First-principles data

Within r2SCAN, monoclinic Fe₂PdNi₆ (#12) is found to have a density of states within about 0.2 eV of the Fermi level of 0.821 states/eV per atom, a spin polarisation near the Fermi level of -65.87 % and a largest spin moment on one atom of 3.193 μB.
trigonal Gd₂Pd₆In (#164) was studied in PBEsol, where its density equals 10.64 g/cm³, its mean distance to the nearest neighbour equals 2.671 Å, its lattice constant a equals 5.662 Å, its lattice constant c equals 6.003 Å and its mean distance from the Gd site to its 15 nearest neighbours equals 3.221 Å.
tetragonal YV₂Co₂ (#139) was studied in PBEsol, where its density of states within about 0.2 eV of the Fermi level equals 0.746 states/eV per atom.
Within PBEsol, tetragonal Ta₁₂Os₃Ir (#139) is found to have a volume of 16.7 Å³ per atom.
cubic Mg₂GeSe₄ (#227) was studied in HSE06, where its calculated band gap equals 0.19 eV. Experimentally, Mg2GeSe4 (orthorhombic, Pnma) has a band gap of 2.02 eV (single crystal).
monoclinic FeNb₂Se₆ (#12) was studied in r2SCAN+rVV10, where its net magnetic moment equals 0.27 μB per atom.
rhombohedral GeBi₂Se₂Te₂ (#166) was studied in HSE06 (remark: doubtful: it includes the strain energy of another functional's geometry), where its formation energy equals 0.07 eV per atom.
Fe6PtPd (C2/m) (C2/m order) was studied in PBEsol, where its density equals 10.67 g/cm³, its mean distance to the nearest neighbour equals 2.551 Å, its lattice constant a equals 10.38 Å, its lattice constant b equals 7.371 Å, its lattice constant c equals 8.199 Å and its β of the conventional cell equals 108.5 °.
Within PBEsol, InGa2AlP4 (P-42m) is found to have a bulk modulus of 80 GPa.
Co2Pt3Ni2 (Cm) was studied in EAM (force field), where its bulk modulus equals 207 GPa.
Within SevenNet-0+D3(BJ) (machine-learned potential), cubic Ba₂AlNbO₆ (#225) is found to have a shear modulus (Hill average) of 86.62 GPa, a Young's modulus (Hill average) of 219.6 GPa, a Poisson's ratio (Hill average) of 0.268, a longitudinal speed of sound in a polycrystal of 6.578 km/s, a transverse speed of sound in a polycrystal of 3.705 km/s and an elastic Debye temperature of 523.1 K.
AgCuF6 (R-3) was studied in SevenNet-l3i5 (machine-learned potential) (remark: without LO-TO splitting), where its highest zone-center phonon frequency equals 476 cm⁻¹.
orthorhombic C₂N₂ (#61) (at 0.5 GPa) was studied in HSE06+D3, where its calculated smallest direct gap equals 6.141 eV.
Within HSE06, Cd2HgBeTe4 (Cm) is found to have a mean electron effective mass of 0.10 electron masses.
Within r2SCAN, monoclinic NaSbS₂ (#15) (P1̄ symmetry prior to optimization) is found to have a density of 3.597 g/cm³, a mean distance to the nearest neighbour of 2.571 Å, a lattice constant a of 8.252 Å, a lattice constant b of 8.280 Å, a lattice constant c of 6.855 Å and a β of the conventional cell of 124.6 °. Measurements on NaSbS2 (C2/c) find a = 8.23, b = 8.25, c = 6.84 Å (on the paper's own axes). Measurements on NaSbS2 (β, NaCl type, high-temperature modification, Fm-3m) find a density of 3.54 g/cm³ (directly measured, not X-ray density).
Within MACE-MPA-0 (machine-learned potential), trigonal Li₂Ta₂SeS₃ (#156) is found to have a formation energy of -1.20 eV per atom.
tetragonal Ti₂MnIr₂PdGa₂ (#115) was studied in PET-OMat-S (machine-learned potential), where its volume equals 14.2 Å³ per atom.
Within r2SCAN+D3(BJ), monoclinic ZrSn₂S₄Se₂ (#8) (uniaxially strained by +0.8% along [010]) is found to have a volume of 24.4 Å³ per atom.
orthorhombic LaPdGa₂ (#63) was studied in r2SCAN, where its formation energy equals -0.86 eV per atom.
Within PBEsol, beta-cristobalite SiO₂ (#122) ((100) biaxial strain, ε = -1.2%) (remark: doubtful: two programs disagree under PBEsol) is found to have a hole mass (harmonic mean over directions) of 4.493 m_e.
ScHf2Fe9 (R-3m) (-1.5% uniaxial strain along [0001]) was studied in PBEsol+DMFT, where its largest lasting moment of a d shell in the paramagnet equals 1.133 μB, its largest instantaneous moment of a d shell equals 2.056 μB and its mass enhancement of the quasiparticles equals 2.216.
rhombohedral COS (#160) (at 1.5 GPa) was studied in r2SCAN-L, where its hole mass (harmonic mean over directions) equals 3.601 m_e.
Within r2SCAN, tetragonal Mn₃AuN (#115) (remark: doubtful: the average over energy may be far from the value at the Fermi level itself, and can even change the other way) is found to have a density of states within about 0.4 eV of the Fermi level of 0.497 states/eV per atom.
Within HSE06, D03 Fe₃Si (uniaxially strained by -3% along [111]) is found to have a calculated band gap of 0.00 eV. Experiment gives unstrained Fe3Si (Fm-3m) a band gap of 0 eV (metallic, no gap).